{"formula": "SrAg2S2", "sg": "P-3m1, #164", "xc": "optB88-vdW", "energy of formation [eV per atom]": -1.04}
{"formula": "Sr2RuH6", "sg": "Fm-3m, #225", "experiment": "volume = 12.19 Å³/atom (diffraction)", "xc": "optB88-vdW", "volume [Å³ per atom]": 12.1}
{"formula": "HgCd3S2Te2", "sg": "P3m1, #156", "xc": "DFT-PBEsol", "shear modulus (Hill average) [GPa]": 14.13, "Young's modulus (Hill average) [GPa]": 38.60, "elastic constant C11 [GPa]": 67.85, "elastic constant C12 [GPa]": 40.02, "elastic constant C13 [GPa]": 34.29, "elastic constant C33 [GPa]": 80.51}
{"formula": "Cs2Y2S3Te", "sg": "P3m1, #156", "xc": "DFT-PBEsol", "lowest optical phonon at the zone centre (negative if imaginary) [cm⁻¹]": 39.53, "mean electronic relative permittivity": 5.970, "long-wavelength refractive index (mean over directions)": 2.443, "birefringence (extraordinary less ordinary index)": -0.260}
{"formula": "HfTaRh2", "sg": "P-1, #2", "xc": "DFT-HSE06", "transverse speed of sound in a polycrystal [km/s]": 1.890, "elastic Debye temperature [K]": 248.7}
{"formula": "TiNi5", "sg": "Cmmm", "xc": "DFT-r2SCAN", "lattice constant a [Å]": 3.530, "lattice constant b [Å]": 10.56, "lattice constant c [Å]": 3.562, "density [g/cm³]": 8.534, "mean distance to the nearest neighbour [Å]": 2.472, "shortest distance from Ni to its first shell of neighbours [Å]": 2.439}
{"formula": "LaPd2Al3", "sg": "P6/mmm", "xc": "DFT-r2SCAN", "resistivity at 300 K [μΩ cm]": 15.6}
{"formula": "YTeH", "sg": "P-6m2, #187", "case": "-3.6% uniaxial strain parallel to [0001]", "xc": "PBEsol on HSE06 bands + spin-orbit coupling", "electron mobility at 300 K (mean over directions) [cm²/(V s)]": 685.4, "electron mobility at 300 K (along the stress) [cm²/(V s)]": 312.2, "electron mobility at 300 K (across the stress, on average) [cm²/(V s)]": 872.0, "hole mobility at 300 K (mean over directions) [cm²/(V s)]": 834.8, "hole mobility at 300 K (along the stress) [cm²/(V s)]": 266.4, "hole mobility at 300 K (across the stress, on average) [cm²/(V s)]": 1119}
{"formula": "TaO", "sg": "R-3m, #166", "case": "pressurized to 8 GPa", "xc": "PBEsol+SOC", "density of states within about 0.2 eV of the Fermi level [states/eV per atom]": 0.419, "mean Fermi velocity [10⁵ m/s]": 7.643}
{"formula": "MgZn2Te3", "sg": "Cmc2_1, #36", "xc": "DFT-r2SCAN", "remark": "without LO-TO splitting", "top optical phonon [cm⁻¹]": 279}
{"formula": "NiAgCu2", "sg": "P4mm, #99", "xc": "SG4", "density of states within about 0.2 eV of the Fermi level [states/eV per atom]": 0.534, "mean Fermi velocity [10⁵ m/s]": 5.032, "Drude plasma energy (mean over directions) [eV]": 5.861, "Drude plasma energy (in the basal plane) [eV]": 5.821, "Drude plasma energy (along c) [eV]": 5.940, "resistivity times mean free path, ρλ (mean over directions) [10⁻¹⁶ Ω m²]": 8.743}
{"formula": "Li2CN2", "sg": "R-3m, #166", "xc": "DFT-PBEsol", "energy of formation [eV per atom]": -0.71}
{"formula": "SnPbTi2O6", "sg": "I4mm, #107", "xc": "DFT (LDA)", "remark": "doubtful", "mean electron mass [electron masses]": 0.98}
{"formula": "LaAu2Ga2", "sg": "I4/mmm, #139", "xc": "DFT-PBEsol", "remark": "without LO-TO splitting", "top optical phonon [cm⁻¹]": 229}
{"formula": "Mg6S5Te", "sg": "Cm, #8", "xc": "vdW-DF2", "mean electron mass [electron masses]": 0.25}
{"formula": "Nb4InC2S", "sg": "P-6m2", "xc": "SevenNet-l3i5 (machine-learned potential)", "volume [Å³ per atom]": 15.0}
{"formula": "stannite Cu2HgGeS4", "sg": "I-42m", "case": "-0.5% biaxial strain in the (110) plane", "xc": "DFT-PBEsol", "remark": "without LO-TO splitting", "top optical phonon [cm⁻¹]": 371}
{"formula": "CuPt-ordered In0.5Al0.5P", "xc": "PET-OMat-S+D3(BJ) (machine-learned potential)", "lowest optical phonon at the zone centre (negative if imaginary) [cm⁻¹]": 67.47, "mean lattice thermal conductivity at 300 K [W/(m K)]": 33.52, "lattice thermal conductivity across the c axis at 300 K [W/(m K)]": 36.94, "lattice thermal conductivity along the c axis at 300 K [W/(m K)]": 26.68, "mean lattice thermal conductivity at 300 K with a single isotope of each element [W/(m K)]": 33.63}
{"formula": "In2S3", "sg": "R-3c, #167", "case": "+1.5% [0001]/[1-100] shear strain", "experiment": "unstrained In2S3 (I41/amd): band gap = 2.1 eV", "xc": "GW (G0W0@LDA)", "calculated band gap [eV]": 1.18}
{"formula": "Rb3Bi3Te2SSe3", "sg": "Cm, #8", "xc": "PET-OMat-S (machine-learned potential)", "energy of formation [eV per atom]": -0.70}
{"formula": "LaScIn2O6", "sg": "R-3, #148", "case": "-1.6% uniaxial strain parallel to [11-20]", "xc": "DFT-r2SCAN", "remark": "without LO-TO splitting", "top optical phonon [cm⁻¹]": 597}
{"formula": "Ga3Al5", "sg": "Cmmm", "xc": "DFT-PBEsol", "volume [Å³ per atom]": 16.6}
{"formula": "MgScNO", "sg": "Pmma, #51", "xc": "DFT-r2SCAN", "hole mass (harmonic mean over directions) [m_e]": 0.577}
{"formula": "CaB2C2", "sg": "I4/mcm, #140", "xc": "PBEsol0", "calculated smallest direct gap [eV]": 2.308}